Ti2Si3C5 in R3m, +2.4% biaxial strain in the (0001) plane, other dimensions held
functional: r²SCAN
hole effective mass (harmonic mean over directions): 2.114 mₑ
energy relative to the unstrained structure: 18.93 meV atom⁻¹
mean in-plane stress σ_∥ (positive = tensile): 10.65 GPa

LiAgF2 in Cm, -2.4% uniaxial strain along [100], other dimensions held
functional: PBEsol
CBM effective mass: 0.74 mₑ

ordered Cd0.5Zn0.5S in P-4m2, +1% uniaxial strain along [110]
functional: PBEsol
cell volume per atom: 22 Å³/atom

IrNi2Au in Pmmm, at 3 GPa
functional: MS2
remark: doubtful
total magnetic moment per atom: 0.4 μ_B/atom

VAl in P-6m2, +1.5% biaxial strain in the (0001) plane
functional: revPBE
cell volume per atom: 15 Å³/atom

K3S2O in P3, +0.8% biaxial strain in the (0001) plane
functional: PBE
remark: doubtful
hole effective mass (harmonic mean over directions): 3.649 mₑ

α-zirconium in P63/mmc
functional: PBEsol
cell volume per atom: 22 Å³/atom
experiment: volume 23.28 Å³/atom (diffraction)

Cs2Se in P63/mmc, at 1 GPa
functional: rVV10
cell volume per atom: 39 Å³/atom

AsB3O6 in C2, +1% uniaxial strain along [001]
functional: r²SCAN
cell volume per atom: 11 Å³/atom

ordered MgGe0.5Si0.5N2 in Pc
functional: PET-MAD-S 1.6+D3(BJ) (machine-learned potential)
formation energy per atom: -1.1 eV/atom

TlAlCl4 (thallium tetrachloroaluminate) in I4/mcm
functional: PBEsol
formation energy per atom: -1.4 eV/atom

WSSe in P-3m1, +1.2% uniaxial strain along [1-100]
functional: GFN1-xTB (tight binding)
energy relative to the unstrained structure: 1.456 meV atom⁻¹
σ_uniaxial (tensile > 0): 2.140 GPa

PbZrO3 (lead zirconate) in P4mm
functional: PW91
remark: doubtful: it includes the strain energy of another functional's geometry
formation energy per atom: -2.5 eV/atom

SnO2 (tin dioxide) in P3121, -0.5% biaxial strain in the (10-10) plane
functional: PBEsol
CBM effective mass: 0.32 mₑ
experiment: unstrained SnO2 (P42/mnm): electron mass 0.3 m_e (density-of-states)

SnOS in P4/nmm
functional: HSE06+D3(BJ)
calculated band gap: 0.0 eV

HfSnS4 in Imma
functional: PBE
cell volume per atom: 24 Å³/atom

ordered Hf0.25Zr0.25Ti0.5S2 in Pm, -3.6% biaxial strain in the (001) plane
functional: PBEsol
largest S–ligand distance in the first coordination shell: 2.891 angstrom
strain along the (001) plane normal: 4.130 %

Al7P4As3 in Cm
functional: PET-OMAD-S (machine-learned potential)
cell volume per atom: 21 Å³/atom

chalcopyrite ZnGeAs2 in I-42d
functional: LDA
remark: without LO-TO splitting
highest optical phonon frequency at Γ: 278 cm^-1
experiment: highest zone-centre phonon 276 cm⁻¹ (room-temperature micro-Raman)

CdBe4STe4 in Imm2
functional: PBEsol
CBM effective mass: 0.35 mₑ

ordered Ba0.5Ca0.5TiO3 in Imm2, -1% uniaxial strain along [100]
functional: rigid-ion Morse (force field)
remark: doubtful
cell volume per atom: 12 Å³/atom

Cs2RbInF6 in Fm-3m, -4.5% uniaxial strain along [111]
functional: r²SCANh
calculated E_g^dir: 7.663 eV

PbHfO3 (lead hafnate) in P4mm, +1.6% uniaxial strain along [001]
functional: PBEsol
average lateral strain: -0.454 %

ordered InAs0.125P0.125Sb0.75 in Imm2
functional: PET-OMAD-S (machine-learned potential)
cell volume per atom: 33 Å³/atom

Al2NP in P-6m2
functional: LDA
formation energy per atom: 0.0 eV/atom

SnCdSSe in Pm, -1.5% biaxial strain in the (001) plane
functional: rev-vdW-DF2
largest S–ligand distance in the first coordination shell: 3.144 angstrom
strain along the (001) plane normal: 0.718 %

TaWC2 in P4/mmm
functional: MACE-MPA-0 (machine-learned potential)
cell volume per atom: 11 Å³/atom

ZrNbO4 in R-3m
functional: MACE-MPA-0 (machine-learned potential)
lowest optical phonon frequency at Γ (imaginary shown as negative): 98.13 cm^-1

ScTiN2 in P-3m1
functional: r²SCAN
remark: doubtful: it includes the strain energy of another functional's geometry
energy difference ΔE with respect to the P3m1 ordered configuration: 10.63 meV atom⁻¹

ReO3 in P6322, +3% biaxial strain in the (0001) plane
functional: r²SCAN
remark: without LO-TO splitting
highest optical phonon frequency at Γ: 878 cm^-1

Al2CaS4 in Fd-3m
functional: PBEsol
CBM effective mass: 0.49 mₑ

Zr3CN2 in C2/m
functional: rSCAN
density of states within about 0.4 eV of the Fermi energy: 0.263 states/eV per atom